Calculated properties

| Crystal | Symmetry | System | Method | Remark | Result | experiment |
|---|---|---|---|---|---|---|
| tetragonal Br2 Cu3 I1 | I4/mmm | - | GFN1-xTB (tight binding) | - | atomic volume 21.5 Å^3/atom | - |
| hexagonal zirconium chromium boride ZrCr3B2 | P6/mmm | - | PET-OMat-S (machine-learned potential) | - | atomic volume 11.4 Å^3/atom | - |
| tetragonal Ba2 F3 H3 Na2 | P-4m2 | - | PBE+D3(BJ) | - | computed band-gap energy 3.44 eV | - |
| rhombohedral silver lutetium sulfide AgLuS2 | R-3m | - | WC | - | average electron effective mass 0.57 m_0 | - |
| Bi1 Sb1 Se3 | - | two-dimensional structure | r²SCAN | - | computed minimum vertical band gap 1.269 eV | - |
| trigonal Hf-Au-Zn compound Hf3AuZn2 | P-3m1 | - | GGA-PBEsol | - | computed band-gap energy 0.00 eV | - |
| orthorhombic titanium vanadium oxide TiVO4 | Cmmm | - | RPBE | - | magnetic moment 0.17 Bohr magnetons per atom | - |
| S1 Sb8 Se6 Te5 | - | two-dimensional structure, isotropic in-plane strain of +2% | LDA | - | mean nearest-neighbor separation 2.729 angstrom; thickness between the outermost atoms 10.98 angstrom; min. Te–1NN distance 2.824 angstrom; longest Te–neighbour distance in the first coordination sphere 3.336 angstrom | - |
| CuAgCr2Ti2S8 | Imm2 | +2% uniaxial strain along [100] | GGA-PBEsol | - | magnetic moment 0.43 Bohr magnetons per atom | - |
| orthorhombic ordered In0.5Sc0.5N | Pna21 | -2.4% strain applied along the [100] axis | GGA-PBEsol | - | longest In–neighbour distance in the first coordination sphere 2.175 angstrom; mean lateral strain ε_lat 0.947 % | - |
| monoclinic Bi1 Ge2 S8 Sb3 | Cm | - | GLLB-SC | - | average electron effective mass 0.36 m_0 | - |
| orthorhombic gallium ruthenium carbide Ga3RuC4 | Immm | - | r²SCAN | - | ΔHf 0.74 eV per atom | - |
| trigonal ordered HfS1.6Se0.4 | P-3m1 | - | r2SCAN+rVV10 | doubtful: it includes the strain energy of another functional's geometry | ΔHf -1.81 eV per atom | - |
| monoclinic ordered FeGa1.5Al1.5 | P2/m | - | LDA | doubtful: it includes the strain energy of another functional's geometry | ΔHf -0.27 eV per atom | - |
| magnesium lead oxide MgPbO2 | - | two-dimensional structure | GGA-PBE | - | cell parameter a 3.994 angstrom; mean nearest-neighbor separation 2.104 angstrom; thickness between the outermost atoms 1.559 angstrom | - |
| trigonal ordered Hf0.5Zr0.5S2 | P-3m1 | (0001) in-plane biaxial strain of -1.2% | PBE+D3(BJ) | - | strain component in the direction normal to (0001) 0.451 % | - |
| monoclinic lithium iridium sulfide Li2IrS3 | C2/m | - | GGA-PBEsol | - | ΔHf -0.34 eV per atom | - |
| trigonal indium gallium aluminum nitride In2GaAlN4 | P3m1 | at 6 gigapascals | LDA | - | computed band-gap energy 0.66 eV | - |
| Pt1 S1 Se1 | - | two-dimensional structure | GFN1-xTB (tight binding) | - | computed band-gap energy 1.24 eV | - |
| rhombohedral indium bismuth iron oxide InBi2FeO6 | R3 | - | GGA-PBEsol | - | largest on-site spin moment 3.920 μ_B | - |
| Be2C | Fm-3m | - | GW (G0W0 from PBEsol) | - | computed minimum vertical band gap 5.303 eV | - |
| tetragonal gold antimonide AuSb3 | I4/mmm | - | GGA-PBEsol | - | ΔHf 0.25 eV per atom | - |
| Mn2Sb | P4/nmm | spins alternating (100) planes | LAK | doubtful: it includes the strain energy of another functional's geometry | total energy relative to the ferromagnetically initialized calculation 461.6 meV per Mn atom | - |
| hafnium sulfide HfS2 | - | two-dimensional structure, uniaxially strained by +2% along a shortest lattice vector | GGA-PBE | - | E_vac − E_VBM 6.42 eV | - |
| monoclinic tin tungsten oxide SnWO5 | Pm | - | GGA-PBEsol | - | computed band-gap energy 0.32 eV | - |
| trigonal lanthanum yttrium oxide LaYO3 | P-3m1 | - | GGA-PBEsol | - | cell parameter a 3.776 angstrom; unit-cell parameter c 11.82 angstrom; density 6.272 g/cm³; mean nearest-neighbor separation 2.333 angstrom; min. O–1NN distance 2.241 angstrom; longest O–neighbour distance in the first coordination sphere 3.123 angstrom | - |
| ZrSn3S8 | - | sheet, +1.2% biaxial strain in its plane | GGA-PBEsol | - | computed band-gap energy 0.68 eV | - |
| rock-salt PbSe | Fm-3m | - | rev-vdW-DF2 | - | isotropic shear modulus μ (Hill approximation) 28.68 GPa; VRH Young's modulus 72.30 GPa; C11 129.8 GPa; C12 10.48 GPa; C44 16.72 GPa | shear modulus = 25.9 GPa (clausthalite), Young's modulus = 65.2 GPa (300 K, ultrasonic pulse-echo), C11 = 117.8 GPa (cubic, single crystal, 298 K), C12 = 19.3 GPa (300 K), C44 = 15.91 GPa (298 K) |
| monoclinic Ge1 N4 Si2 | Pm | +1.6% strain applied along the [100] axis | GGA-PBEsol | - | atomic volume 11.2 Å^3/atom | - |
| wurtzite InN | - | (11-20) in-plane biaxial strain of -1.5% | GGA-PBE | - | atomic volume 16.0 Å^3/atom | unstrained InN (P63mc): volume = 15.39 Å³/atom (diffraction) |
| corundum-type In2O3 | R-3c | +1% biaxial strain in the (0001) plane | GGA-PBEsol | - | computed band-gap energy 0.75 eV | unstrained In2O3 (corundum type, R-3c): band gap = 3.0 eV (approximate) |
| hexagonal lithium cobalt oxide Li8CoO6 | P63cm | - | MACE-MPA-0 (machine-learned potential) | - | atomic volume 9.7 Å^3/atom | - |